With r2SCAN+D3(BJ), we obtain for HfZrSnSe6 (space group R-3, #148) a lattice constant a of 6.567 Å, a lattice constant c of 37.39 Å, a density of 6.151 g/cm³ and a mean distance to the nearest neighbour of 2.688 Å.
With DFT (PBEsol), we obtain for Co3PdNi4 (space group Pmm2, #25) a lattice constant a of 2.507 Å, a lattice constant b of 3.475 Å, a lattice constant c of 10.10 Å, a density of 9.782 g/cm³ and a mean distance to the nearest neighbour of 2.429 Å.
With DFT (PBEsol), we obtain for LiYPo2 (space group R-3m, #166) a lattice constant a of 4.374 Å, a lattice constant c of 21.40 Å, a density of 7.219 g/cm³ and a mean distance to the nearest neighbour of 3.071 Å.
Calculations on ScInAl2N4 (space group Cmmm) (at 3 GPa) with HSE06 hybrid DFT yield a lattice constant a of 6.114 Å, a lattice constant b of 8.654 Å, a lattice constant c of 3.079 Å, a density of 5.500 g/cm³, a mean distance to the nearest neighbour of 2.153 Å and a shortest distance from Al to its first shell of neighbours of 2.164 Å.
Calculations on Na2ZrSeO6 (space group R-3, #148) (ε_biax = -2% in the (0001) plane) with HSE06 hybrid DFT yield a lattice constant a of 5.264 Å, a lattice constant c of 13.39 Å, a density of 4.840 g/cm³, a mean distance to the nearest neighbour of 1.909 Å, a shortest distance from Zr to its first shell of neighbours of 2.051 Å and a longest distance from Zr to its first shell of neighbours of 2.051 Å.
Calculations on MnPtPdSn (space group F-43m, #216) (pressure: 4 GPa) with DFT (PBEsol) yield a lattice constant a of 6.292 Å, a density of 12.67 g/cm³ and a mean distance to the nearest neighbour of 2.724 Å.
With r2SCAN meta-GGA, we obtain for Y4Zn4AlPb (space group P4/m) a lattice constant a of 7.062 Å, a lattice constant c of 4.489 Å, a density of 6.314 g/cm³, a mean distance to the nearest neighbour of 2.761 Å, a shortest distance from Zn to its first shell of neighbours of 2.484 Å and a longest distance from Zn to its first shell of neighbours of 3.169 Å.
With r2SCAN meta-GGA, we obtain for Zr3NbAl2C2 (space group P3m1, #156) (ε_biax = -1% in the (0001) plane) a lattice constant a of 3.225 Å, a lattice constant c of 14.52 Å, a density of 5.642 g/cm³, a mean distance to the nearest neighbour of 2.431 Å, a shortest distance from C to its first shell of neighbours of 2.210 Å and a longest distance from C to its first shell of neighbours of 2.286 Å.
Calculations on 3R-silver indium oxide (ε_biax = -3% in the (11-20) plane) with HSE06 hybrid DFT yield a lattice constant a of 3.251 Å, a lattice constant c of 18.34 Å, a density of 7.350 g/cm³, a mean distance to the nearest neighbour of 2.056 Å, a shortest distance from In to its first shell of neighbours of 2.130 Å and a longest distance from In to its first shell of neighbours of 2.180 Å. Measurements on unstrained AgInO2 (3-layer polytype, R-3m) find a = 3.276, c = 18.875 Å (powder X-ray diffraction).
With r2SCAN meta-GGA, we obtain for AgCu3 (space group C2/m, #12) (ε_biax = +2.4% in the (001) plane) a lattice constant a of 8.914 Å, a lattice constant b of 2.737 Å, a lattice constant c of 4.453 Å, a density of 9.422 g/cm³, a mean distance to the nearest neighbour of 2.562 Å and a shortest distance from Ag to its first shell of neighbours of 2.613 Å.
Calculations on Zr3TaC2 (space group P-3m1, #164) with r2SCAN meta-GGA yield a lattice constant a of 6.533 Å, a lattice constant c of 5.306 Å, a density of 8.105 g/cm³ and a mean distance to the nearest neighbour of 2.252 Å.
Calculations on Na3VTe4 (space group R3m) (at 4.5 GPa) with DFT (PBEsol) yield a lattice constant a of 10.45 Å, a lattice constant c of 6.397 Å, a density of 5.195 g/cm³, a mean distance to the nearest neighbour of 2.699 Å, a shortest distance from V to its first shell of neighbours of 2.496 Å and a longest distance from V to its first shell of neighbours of 2.496 Å.